Calculated properties

## Ti2PdZn (space group P4/mmm), -2% biaxial strain in the (001) plane
vdW-DF results
electronic density of states near the Fermi level (within about 0.2 eV): 1.165 states/eV per atom
mean carrier speed at the Fermi energy: 2.386 10⁵ m/s
elastic strain energy: 2.441 meV/atom
mean biaxial stress (tension positive): -1.259 GPa

## Ge6SeTe5 (space group Cm), +1% biaxial strain in the (001) plane
SCAN results
reciprocal of the direction-averaged inverse hole effective mass: 0.170 mₑ
elastic strain energy: 1.013 meV/atom
mean biaxial stress (tension positive): 0.654 GPa

## indium(III) antimonide-I
LDA results
cell volume per atom: 33.7 Å³ per atom
expt.: volume 34.12 Å³/atom (diffraction)

## copper iron selenide (space group P-42m, no. 111), biaxial ε∥ = +1.5%, (001) plane
PBEsol results
lattice parameter a: 5.426 angstrom
unit cell dimension c: 5.259 angstrom
mass density: 5.948 g/cm³
mean NN distance: 2.374 angstrom
shortest Cu nearest-neighbour distance: 2.409 angstrom
first-shell Cu bond distance (max.): 2.713 angstrom
expt.: unstrained CuFeSe2 (eskebornite, Pm-3m): density 5.35 g/cm³ (directly measured)

## Mn2Pt3Ni3 (space group P4mm)
vdW-DF-C09 results
total magnetic moment per atom: 1.14 μB per atom

## TiV2N3 (space group I4/mmm)
WC results
remark: doubtful: it includes the strain energy of another functional's geometry
E_f: -1.37 eV/atom

## α-quartz GeO2 (space group P3221)
PBEsol results
cell volume per atom: 13.6 Å³ per atom
expt.: volume 13.54 Å³/atom (298 K, diffraction)

## HfZr2SiO8 (space group P-4m2, no. 115)
MACE-MPA-0 (machine-learned potential) results
remark: without LO-TO splitting
highest phonon wavenumber at q = 0 (without LO–TO splitting): 704 cm-1

## BiSc3SeTe5 (space group Cm, no. 8)
PBE+D3(BJ) results
reciprocal of the direction-averaged inverse hole effective mass: 0.270 mₑ

## dinickel silicide (space group Fm-3m, no. 225)
MACE-MPA-0 (machine-learned potential) results
Voigt–Reuss–Hill shear modulus: 49.97 GPa
Young's modulus E in the Hill approximation: 135.4 GPa
elastic stiffness coefficient c11: 216.9 GPa
elastic stiffness coefficient c12: 125.0 GPa
elastic stiffness coefficient c44: 52.86 GPa
expt.: Ni2Si (Pnma): Young's modulus 160.88 GPa

## ZrNBr, sheet, +2% biaxial strain in its plane
HSE06 results
theoretical band gap Eg: 2.66 eV

## VPtNi (space group Imm2, no. 44), +1% strain applied along the [100] axis
MACE-MPA-0 (machine-learned potential) results
elastic strain energy: 0.997 meV/atom
uniaxial tensile stress (negative in compression): 2.361 GPa

## NaAgTe (space group P4/nmm)
PET-OMAD-S (machine-learned potential) results
remark: without LO-TO splitting
highest phonon wavenumber at q = 0 (without LO–TO splitting): 145 cm-1

## CdSnO3 (space group C2/m)
PBE results
theoretical band gap Eg: 0.58 eV
expt.: CdSnO3 (perovskite): band gap 3.0 eV

## GeTi2O6 (space group C222, no. 21)
optB88-vdW results
remark: doubtful
reciprocal of the direction-averaged inverse hole effective mass: 2.342 mₑ

## CuAsTe2 (space group R3m, no. 160), under an applied pressure of 4 GPa
LDA results
electronic density of states near the Fermi level (within about 0.2 eV): 0.548 states/eV per atom
mean carrier speed at the Fermi energy: 6.930 10⁵ m/s

## sulphur (space group P3_221, no. 154)
HSE06 results
theoretical direct band gap: 3.186 eV

## MgZnO2 (space group Cm, no. 8)
GLLB-SC results
electron effective mass m*: 0.36 mₑ

## Pt3SeS5 (space group P3m1), +3% biaxial strain in the (0001) plane, other dimensions held
LDA results
electronic density of states near the Fermi level (within about 0.2 eV): 0.084 states/eV per atom

## Ga4Al2P5Sb (space group Cm)
vdW-DF-C09 results
reciprocal of the direction-averaged inverse hole effective mass: 0.202 mₑ

## orthorhombic nickel germanide (space group Pnma, no. 62), biaxial ε∥ = +2%, (001) plane
WC results
theoretical band gap Eg: 0.00 eV

## ReRhPdSn (space group F-43m), at 15 GPa
LAK results
electronic density of states near the Fermi level (within about 0.2 eV): 0.986 states/eV per atom
mean carrier speed at the Fermi energy: 2.792 10⁵ m/s

## HfZr6TiN8 (space group P2/m)
PBEsol results
cell volume per atom: 11.5 Å³ per atom

## holmium bismuthide (space group Fm-3m, no. 225)
PBE results
remark: not the ground state
total magnetic moment per atom: 1.86 μB per atom

## LaPb3 (space group Pm-3m, no. 221)
PBEsol results
ħω_p (directional average): 6.601 eV
direction-averaged ρλ: 10.39 10⁻¹⁶ Ω m²

## CdHgZn3Se5 (space group Imm2, no. 44)
PBE results
lattice parameter a: 4.172 angstrom
lattice constant b: 4.172 angstrom
unit cell dimension c: 29.92 angstrom
mass density: 5.764 g/cm³
mean NN distance: 2.533 angstrom

## VWO5 (space group I4mm, no. 107), cell parameters taken from HfWO5
PBE results
density of states at the Fermi energy: 0.367 states/eV per atom
spin polarisation in the vicinity of the Fermi level: 96.17 %
maximum local spin moment: 0.953 Bohr magnetons

## HfZrTiTe6 (space group P3m1, no. 156), biaxial ε∥ = -0.75%, (0001) plane
optB88-vdW results
cell volume per atom: 30.3 Å³ per atom

## Ga4Al4P3As5 (space group Pm), -1.6% uniaxial strain along [010]
HSE06@PBE results
theoretical band gap Eg: 1.84 eV

## titania(B) (space group C2/m, no. 12)
PBEsol results
minimum optical phonon frequency ω_min at the Γ point (imaginary modes negative): 121.4 cm-1
ε∞ (isotropic average): 6.121
expt.: TiO2 (rutile, P42/mnm): electronic permittivity 7.37 (weighted mean over directions)

## V3Mn3Sn2 (space group P-6m2, no. 187)
PBEsol results
lattice parameter a: 5.496 angstrom
unit cell dimension c: 4.307 angstrom
mass density: 8.182 g/cm³
mean NN distance: 2.532 angstrom
shortest V nearest-neighbour distance: 2.440 angstrom
first-shell V bond distance (max.): 3.055 angstrom

## TaNbSb2O10 (space group Pm, no. 6), biaxial ε∥ = +0.75%, (100) plane
PBEsol results
cell volume per atom: 13.9 Å³ per atom